Computed values

At the r2SCAN+rVV10 level, the (121) surface of Ca3SiO (Pnma) shows a surface energy per unit area of 0.99 J m⁻². According to r2SCAN+U, Y2W3O12 (C2/c) has a magnetization M of 0.00 Bohr magnetons per atom. According to r2SCAN, orthorhombic CoFeTaTiAs2 (Pmm2, orthorhombic) has a shear modulus μ of 104 GPa and an elastic modulus (E) of 265 GPa. According to r2SCAN, orthorhombic HfMnP (hafnium manganese phosphide) (Pnma, orthorhombic) has a magnetization M of 0.69 Bohr magnetons per atom. Experimentally, it has a saturation moment per atom of 0.6667 μB (orthorhombic TiNiSi-type, 2 K, magnetometry). At the r2SCAN level, rhombohedral Ta16S31 (tantalum sulfide) (R3m, rhombohedral) shows a largest atomic magnetic moment of 0.21 Bohr magnetons, a saturation magnetic polarisation Js of 0.00 T, an abs((N_↑ − N_↓)/(N_↑ + N_↓)) at EF of 0.00 % and an energy change from FM to the most stable non-FM ordering of -6 meV per magnetic atom. According to r2SCAN, cubic CeY3N4 (cerium yttrium nitride) (Pm-3m, cubic) has a volume per atom of 15.1 Å^3/atom. At the r2SCAN+U level, monoclinic Na2ZnNiO4 (sodium zinc nickel oxide) (P2/c, monoclinic) shows a formation enthalpy of -1.43 eV per atom. At the HSE06 level, triclinic PbK2OTe (P-1, triclinic) shows a calculated bandgap energy of 2.53 eV. According to r2SCAN, a (11-20)-oriented surface of rhombohedral Sr4CeO6 (strontium cerium oxide) (R-3c, rhombohedral) has an ionization energy of 4.02 eV. At the r2SCAN level, tetragonal intermetallic Mn2RhAu (P4/nmm, tetragonal) shows a D_calc of 11.23 g/cm³, an E_hull (compound itself excluded from the hull) of 70 meV/atom, an atomization energy per atom of 4.20 eV per atom and a density of states at the Fermi level of 0.30 per eV per atom. At the r2SCAN+rVV10 level, hexagonal Y6RuTe2 (yttrium ruthenium telluride) (P-62m, hexagonal) shows a calculated bandgap energy of 0.00 eV. According to r2SCAN, trigonal Au4AlS2 (gold aluminum sulfide) (P-3, trigonal) has a shear modulus μ of 20 GPa and an elastic modulus (E) of 57 GPa. At the r2SCAN level, the (110) surface of Li8Al (I4/mmm) (remark: on (110), next to Al and Li) shows a kinetic barrier to dissociation of surface-bound N2 with the r2SCAN meta-GGA of 0.16 eV and a final-state energy for N2 dissociation onto adjacent sites (r2SCAN) of -3.43 eV. At the r2SCAN+rVV10 level, α-Pd3Nb shows a shear modulus μ of 91 GPa and an elastic modulus (E) of 241 GPa. According to r2SCAN, triclinic AgIn7Ge7O28S (P1, triclinic) has a magnetization M of 0.00 Bohr magnetons per atom. According to r2SCAN, CaPdAl6 (P4/mmm) has a B0 of 81 GPa. According to r2SCANh, PdIn7V7O28(SO4) (P1) has a largest atomic magnetic moment of 1.32 Bohr magnetons and a saturation magnetic polarisation Js of 0.04 T. According to HSE06, Ca4Bi2O9 (P-3c1) has a calculated lowest direct bandgap of 3.21 eV. According to r2SCAN, the (11-2) surface of AgPd7O12 (P2/m) has a WF of 6.08 eV. According to r2SCAN, a (110)-oriented surface of monoclinic ThHf2O6 (thorium hafnium oxide) (C2/m, monoclinic) has a surface energy per unit area of 1.09 J m⁻². According to r2SCAN+rVV10, the (001) surface of Cu2CdGeTeSe3 (Cm) (remark: from the mean of two faces 0.3 eV apart) has an electron affinity (semilocal DFT) of 4.61 eV and a semilocal ionization energy of 4.74 eV. At the G0W0 from r2SCAN (with r2SCAN's spin-orbit coupling added) level, trigonal CaPbCdF6 (calcium lead cadmium fluoride) (P3m1, trigonal) shows a calculated lowest direct G₀W₀ quasiparticle gap including SOC of 7.38 eV and a smallest vertical gap minus band gap by single-shot GW including spin-orbit effects of 1.02 eV. According to r2SCAN, orthorhombic DyRuSi2 (dysprosium ruthenium silicide) (Immm, orthorhombic) has a D_calc of 7.55 g/cm³, an E_hull (compound itself excluded from the hull) of 138 meV/atom and a density of states at the Fermi level of 0.51 per eV per atom. According to r2SCAN+rVV10, CaSn(BO3)2 (R-3) has a D_calc of 4.21 g/cm³ and an atomization energy per atom of 6.22 eV per atom. In experiments on CaSn(BO3)2 (R-3), the density is 4.189 g/cm³ (nordenskiöldine, X-ray density from cell). At the r2SCAN level, alpha2-GaTi3 shows a volume per atom of 16.2 Å^3/atom. Measurements on it find a volume of 16.54 Å³/atom (diffraction). At the HSE06 level, orthorhombic Al3AgP2S2 (Pmc21, orthorhombic) shows a calculated bandgap energy of 2.99 eV. According to r2SCAN+rVV10, tetragonal CdAl2S4 (cadmium aluminum sulfide) (I-42m, tetragonal) has a formation enthalpy of -1.14 eV per atom. According to r2SCAN, a (20-1)-oriented monoclinic intermetallic Sc5Rh2 surface (C2/c, monoclinic) has a WF of 3.59 eV. At the HSE06 level, trigonal GeS (P-3c1, trigonal) shows a calculated bandgap energy of 0.71 eV. When GeS (orthorhombic, Pnma) is measured, the band gap is 1.8 eV. At the r2SCAN level, a (110)-oriented orthorhombic intermetallic LaMn2Ni3 surface (Cmmm, orthorhombic) shows a surface energy per unit area of 1.52 J m⁻². At the r2SCAN+rVV10 level, triclinic Bi6Hf9Te16 (bismuth hafnium telluride) (P-1, triclinic) shows a B0 of 31 GPa. At the r2SCAN+rVV10 level, a (100)-oriented orthorhombic Be3Se2S surface (Imm2, orthorhombic) shows a surface energy per unit area of 0.74 J m⁻².